CAM-B3LYP predicts that niobium on the silicon site in beta-magnesium orthosilicate (on 1 of 4 sublattice sites) (remark: doubtful) has a calculated widest gap near the Fermi level of 5.552 eV. In the lab, undoped Mg2SiO4 (Pnma) shows an optical gap of 8.4 eV (optical absorption and reflectivity).

r2SCAN gives hafnium on the tin site in stannite-type copper zinc tin sulfide (20% Hf doping) a calculated widest gap near the Fermi level of 0.602 eV and a calculated gap between filled and empty levels of 0.602 eV.

DSH gives neutral cadmium on the zinc site (site 4 of 4) in Zn$_{4}$CdMg$_{3}$S$_{8}$ in No. 156 (64-site supercell) a calculated widest gap near the Fermi level of 3.623 eV and a calculated gap between filled and empty levels of 3.623 eV.

r2SCAN gives zirconium on the tin site in strontium orthostannate in No. 138 (on 1 of 4 sublattice sites) a calculated widest gap near the Fermi level of 3.813 eV and a calculated gap between filled and empty levels of 3.813 eV. Experiment gives undoped Sr2SnO4 (Cmce) an optical gap of 4.6 eV (roughly, at an unstated temperature, by optical absorption).

PBEsol predicts that a neutral sulfur vacancy (site 1 of 3) in Zn$_{6}$S$_{3}$SeTe$_{2}$ in No. 8 (24-site supercell) (remark: doubtful: it relaxed to a cell whose proportions differ from the given one's by over 8%) has a calculated widest gap near the Fermi level of 1.006 eV and a calculated gap between filled and empty levels of 1.006 eV.

HSE12 predicts that a two-dimensional structure of titanium(IV) sulfide has a calculated widest gap near the Fermi level of 0.792 eV and a calculated gap between filled and empty levels of 0.792 eV.

HSE06+D3(BJ) predicts that neutral interstitial oxygen in In$_{8}$Te$_{3}$Se$_{4}$S in No. 6 (32-site supercell) has a calculated widest gap near the Fermi level of 1.220 eV and a calculated gap between filled and empty levels of 1.220 eV.

DD-RSH-CAM gives beryllium on the tin site in columbite-type stannic oxide (on 1 of 8 sublattice sites) (remark: doubtful) a calculated widest gap near the Fermi level of 3.675 eV. Experimentally, SnO2 (Pbcn) has a band gap of 3.74 eV (film, optical transmission).

HSE06 gives Lu substituting for Ba in cubic BaZrO3 in Pm-3m (1 in 8) a calculated widest gap near the Fermi level of 4.785 eV and a calculated gap between filled and empty levels of 0.000 eV. As measured, undoped BaZrO3 (cubic perovskite, Pm-3m) has a band gap of 4.74 eV (UV-visible transmittance).

LDA predicts that a neutral Cu interstitial in Mg2Zn4S5Se in Cm (36-atom cell) has a calculated widest gap near the Fermi level of 1.707 eV and a calculated gap between filled and empty levels of 0.000 eV.

optPBE-vdW gives Si substituting for Ge in Hf2TiGeO8 in Cmmm (1 in 4) a calculated widest gap near the Fermi level of 1.765 eV and a calculated gap between filled and empty levels of 1.765 eV.

HSE06 predicts that calcium on the strontium site (14-fold site) in Sn$_{3}$Sr$_{9}$O$_{2}$ in No. 164 (3.7% Ca doping) has a calculated widest gap near the Fermi level of 0.332 eV and a calculated gap between filled and empty levels of 0.332 eV.